{"compound": "SnPt8Sc2Sb", "space_group": "R3m, rhombohedral", "system": "P = 3 GPa", "method": "PBEsol", "theoretical energy gap [eV]": 0.00}
{"compound": "cubic perovskite HfPbO3", "method": "PBE", "theoretical energy gap [eV]": 2.42, "measured": "HfPbO3 (perovskite, Pbam): band gap 3.4 eV (optical measurement)"}
{"compound": "InSbNi2O6", "space_group": "R3, rhombohedral", "system": "(0001) in-plane biaxial strain of -2%", "method": "PBEsol", "theoretical energy gap [eV]": 0.16}
{"compound": "PbAgPt", "space_group": "Imma, orthorhombic", "method": "LDA", "theoretical energy gap [eV]": 0.00}
{"compound": "Hg4SeTe3", "space_group": "P3m1, trigonal", "method": "SCAN", "theoretical energy gap [eV]": 0.00}
{"compound": "Co8Nb3Ta", "space_group": "R3m, rhombohedral", "system": "(0001) in-plane biaxial strain of +2%", "method": "PBEsol", "theoretical energy gap [eV]": 0.00}
{"compound": "Ga4P3N", "space_group": "Amm2", "method": "HSE06", "remark": "doubtful: the step to a band edge, which was taken from another method's bands, may not hold here", "theoretical energy gap [eV]": 0.00}
{"compound": "SnZrS3Se", "space_group": "P3m1, trigonal", "system": "(0001) in-plane biaxial strain of -1.2%", "method": "HSE06", "theoretical energy gap [eV]": 0.99}
{"compound": "MoReS4", "space_group": "Pmma", "system": "+3% uniaxial strain along [010]", "method": "PBE", "theoretical energy gap [eV]": 0.00}
{"compound": "Ba3Si6N2O12", "space_group": "P-3, trigonal", "method": "HSE06@PBE", "theoretical energy gap [eV]": 6.35, "measured": "optical gap 5.25 eV (powder, Tauc plot with exponent 1/2, diffuse reflectance)"}
{"compound": "In3ScN4", "space_group": "P3m1, trigonal", "method": "LDA", "theoretical energy gap [eV]": 0.57}
{"compound": "Mo2Ti5C3N4", "space_group": "Cm, monoclinic", "system": "(001) in-plane biaxial strain of +3%", "method": "PBEsol", "theoretical energy gap [eV]": 0.00}